CaWO4 (I41/a): calculated and measured properties

Shear modulus
- expt.: 37.18 GPa (tetragonal, 295 K, Hill average of measured adiabatic single-crystal elastic constants)
- expt.: 37 GPa
- expt.: 37.23 GPa (tetragonal, 293 K, Hill average of single-crystal elastic constants)
- calculated, PBE: 32.3 GPa
- calculated, HSE06: 35.7 GPa
- calculated, BEEF-vdW: 33 GPa
- calculated, B3LYP: 35.2 GPa
- calculated, PBE+U: 31.8 GPa
- calculated, PBE+D3: 35.2 GPa
- calculated, PBE0: 36 GPa
- calculated, BLYP: 31.2 GPa
- calculated, optB88-vdW: 36.9 GPa
- calculated, AM05: 31.7 GPa
- calculated, r2SCAN+U: 38 GPa
- calculated, rVV10: 37.4 GPa
- calculated, PBEsol: 28.71 GPa
- calculated, rev-vdW-DF2: 35.9 GPa

C13
- expt.: 50.4 GPa (single crystal, 293 K)
- expt.: 56.17 GPa (300 K, ultrasound velocities)
- expt.: 41 GPa (scheelite, single crystal, 298 K)
- expt.: 58.9 GPa (4.2 K, ultrasound velocities)
- calculated, PBEsol: 45.93 GPa
- calculated, PBE: 44.3 GPa
- calculated, MACE-MPA-0 (machine-learned potential): 40.25 GPa
- calculated, PET-OMat-S (machine-learned potential): 41.88 GPa
- calculated, r2SCAN: 48.09 GPa
- calculated, PBE0: 44.9 GPa
- calculated, LDA: 52.56 GPa
- calculated, rVV10: 50.5 GPa
- calculated, HSEsol: 46.8 GPa
- calculated, B3LYP: 46.1 GPa
- calculated, r2SCAN0: 48.1 GPa
- calculated, BEEF-vdW: 41.1 GPa
- calculated, r2SCANh: 48.4 GPa
- calculated, PET-OMat-S+D3(BJ) (machine-learned potential): 45.92 GPa

Formation energy
- expt.: -1645.2 kJ/mol, or -2.8418 eV/atom (formation enthalpy, single crystal, 298 K)
- expt.: -392.5 kcal/mol, or -2.837 eV/atom (formation enthalpy, 298 K)
- calculated, BEEF-vdW, with its ensemble's spread: -2.712 eV/atom
- calculated, PBE0: -2.68 eV/atom
- calculated, HSE06: -2.667 eV/atom
- calculated, PBEsol: -2.7 eV/atom
- calculated, rev-vdW-DF2: -2.817 eV/atom
- calculated, PBE: -2.657 eV/atom
- calculated, r2SCAN+U: -2.815 eV/atom
- calculated, MS2: -2.707 eV/atom
- calculated, r2SCAN+D4: -2.907 eV/atom
- calculated, PET-OMATPES (a learned potential that was trained on r2SCAN), at its own relaxed structure and not DFT's: -2.82 eV/atom
- calculated, vdW-DF3-opt2: -2.85 eV/atom
- calculated, optB86b-vdW: -2.83 eV/atom
- calculated, r2SCAN0: -2.823 eV/atom
- calculated, r2SCAN: -2.876 eV/atom

C11
- expt.: 143 GPa (single crystal, 293 K)
- expt.: 141 GPa (scheelite, single crystal, 298 K)
- calculated, revPBE: 114 GPa
- calculated, B3LYP: 136 GPa
- calculated, SCAN: 159 GPa
- calculated, LDA: 163.7 GPa
- calculated, HSE06: 141 GPa
- calculated, vdW-DF-cx: 146 GPa
- calculated, r2SCAN: 152.3 GPa
- calculated, PBE0: 142 GPa
- calculated, r2SCAN0: 158 GPa
- calculated, PBE+D3: 142 GPa
- calculated, vdW-DF3-opt2: 149 GPa
- calculated, PBE: 129 GPa
- calculated, optB88-vdW: 149 GPa
- calculated, PBEsol: 142.8 GPa

Static dielectric constant
- expt.: 10 (ceramic, microwave frequency)
- expt.: 10.7 (powder, microwave permittivity measurement)
- calculated, HSE06+D3: 10.3
- calculated, BLYP: 11.6
- calculated, B3LYP: 10.5
- calculated, HSE06: 10.4
- calculated, PBE+D3: 11.1
- calculated, r2SCAN+D3(BJ): 10.37
- calculated, r2SCAN: 10.34
- calculated, PBE: 11.37
- calculated, r2SCAN+D4: 10.3
- calculated, RPBE: 12.8
- calculated, r2SCAN+U: 10.5
- calculated, LDA: 12.1
- calculated, PBE0: 10.4
- calculated, PBEsol: 11.51

Volume
- expt.: 13.03 Å³/atom (diffraction)
- expt.: 13.04 Å³/atom (298 K, diffraction)
- calculated, B3LYP: 13.55 Å³/atom
- calculated, HSE06: 13.16 Å³/atom
- calculated, LDA: 12.18 Å³/atom
- calculated, r2SCANh: 12.94 Å³/atom
- calculated, PET-OMAD-S+D3(BJ) (machine-learned potential): 12.44 Å³/atom
- calculated, r2SCAN: 12.99 Å³/atom
- calculated, Hartree-Fock: 13.73 Å³/atom
- calculated, HISS: 12.93 Å³/atom
- calculated, revTPSS: 13.06 Å³/atom
- calculated, AFQMC on the volume (with the RPA's size correction): 12.93 Å³/atom
- calculated, PBE: 13.51 Å³/atom
- calculated, r2SCAN+D4: 12.98 Å³/atom
- calculated, PBEsol: 12.79 Å³/atom
- calculated, PBE0: 13.13 Å³/atom